{"compound": "InTaS₂Se₂", "space_group": "No. 6", "system": "isolated sheet, 1 layer", "method": "PBE+D3(BJ)", "cleavage energy Ecl [J m-2]": 0.37}
{"compound": "FeB-type YNi", "space_group": "No. 62", "expt.": "volume 20.34 Å³/atom (diffraction)", "method": "PET-MAD-S 1.6 (machine-learned potential)", "atomic volume [Å³/atom]": 20.0}
{"compound": "Al₂AsBi", "space_group": "No. 160", "system": "(11-20) surface plane, 6.4 Å film", "method": "PBEsol", "work function Φ [eV]": 4.78}
{"compound": "LiIn", "space_group": "No. 221", "system": "Va_{Li}⁰, 32-atom cell, Li-rich", "method": "SCAN", "remark": "doubtful: it includes the strain energy of another functional's geometry", "formation enthalpy [eV]": 0.98}